{"compound": "Cr2K3P3S12", "space_group": "P21/c", "method": "PBE0", "remark": "it relaxed far from the starting structure", "formation energy per atom [eV atom⁻¹]": -0.89}
{"compound": "rhombohedral AgO3Ta", "space_group": "R3c", "method": "rVV10", "formation energy per atom [eV atom⁻¹]": -2.18}
{"compound": "orthorhombic O3SrZr", "space_group": "Pnma", "method": "MS2", "formation energy per atom [eV atom⁻¹]": -3.39, "measured": "formation enthalpy -1767.3 kJ/mol (298 K)"}
{"compound": "H3LiO6Se2", "space_group": "Pc", "method": "HSE06+D3", "formation energy per atom [eV atom⁻¹]": -1.09, "measured": "formation enthalpy -1371.7 kJ/mol (single crystal, 298.15 K, solution calorimetry)"}
{"compound": "marcasite-type OsP2", "space_group": "Pnnm", "method": "r²SCAN, corrected for spin-orbit coupling", "formation energy per atom [eV atom⁻¹]": -0.59, "measured": "formation enthalpy -33 kcal/mol, or -0.477 eV/atom (298 K)"}
{"compound": "tetragonal zircon BiVO4", "space_group": "I41/amd", "method": "r²SCAN+rVV10, corrected for spin-orbit coupling", "formation energy per atom [eV atom⁻¹]": -2.06}
{"compound": "AlCNb2 MAX phase", "space_group": "P63/mmc", "method": "MS2", "formation energy per atom [eV atom⁻¹]": -0.55}
{"compound": "CrB-type YSi", "space_group": "Cmcm", "method": "PET-OMat (a learned potential that was trained on PBE), at its own relaxed structure and not DFT's", "formation energy per atom [eV atom⁻¹]": -0.86, "measured": "formation enthalpy -135 kJ/mol (298 K)"}
{"compound": "Fe3Y", "space_group": "R-3m", "method": "MS2", "formation energy per atom [eV atom⁻¹]": 0.06}
{"compound": "Pd2MnSn", "space_group": "Fm-3m", "method": "r²SCAN0", "formation energy per atom [eV atom⁻¹]": -0.74}
{"compound": "B20 CoSi", "method": "MS2", "formation energy per atom [eV atom⁻¹]": -0.38, "measured": "formation enthalpy -24 kcal/mol (FeSi type)"}
{"compound": "Nb2O6Sn", "space_group": "C2/c", "method": "r²SCANh", "formation energy per atom [eV atom⁻¹]": -2.59}
{"compound": "half-Heusler CoSbTi", "method": "AM05", "formation energy per atom [eV atom⁻¹]": -0.70}
{"compound": "chernovite-(Y) (AsO4Y)", "method": "HSE06+D3", "formation energy per atom [eV atom⁻¹]": -2.57}
{"compound": "BiO9SmW2", "space_group": "Pnma", "method": "BEEF-vdW", "formation energy per atom [eV atom⁻¹]": -2.34}
{"compound": "AlCaN3Si", "space_group": "Cc", "method": "HSE06+D3", "formation energy per atom [eV atom⁻¹]": -1.53}
{"compound": "BaCu2GeS4", "space_group": "P3121", "method": "HSE06+D3", "formation energy per atom [eV atom⁻¹]": -1.00}
{"compound": "RbTbSe2", "space_group": "R-3m", "method": "vdW-DF3-opt2", "formation energy per atom [eV atom⁻¹]": -1.78}
{"compound": "Li3N", "space_group": "P6/mmm", "method": "BEEF-vdW", "formation energy per atom [eV atom⁻¹]": -0.39, "measured": "formation enthalpy -164.4 kJ/mol (298 K)"}
{"compound": "Cl3Y", "space_group": "C2/m", "method": "PBE+D3", "formation energy per atom [eV atom⁻¹]": -2.44, "measured": "formation enthalpy -234.8 kcal/mol (298 K, solution calorimetry)"}
{"compound": "orthorhombic CaZrO3", "space_group": "Pnma", "method": "optB88-vdW", "formation energy per atom [eV atom⁻¹]": -3.63, "measured": "formation enthalpy -1766.9 kJ/mol (perovskite, 298.15 K)"}
{"compound": "Bi2Br9Cs3 perovskite", "method": "r²SCAN-L", "formation energy per atom [eV atom⁻¹]": -1.38}
{"compound": "CRe2", "space_group": "P63/mmc", "method": "r²SCAN+D4", "formation energy per atom [eV atom⁻¹]": -0.10}
{"compound": "Ni2Sc", "space_group": "Fd-3m", "method": "r²SCAN+rVV10", "formation energy per atom [eV atom⁻¹]": -0.49, "measured": "formation enthalpy -129 kJ/mol, or -0.4457 eV/atom (powder, direct synthesis calorimetry)"}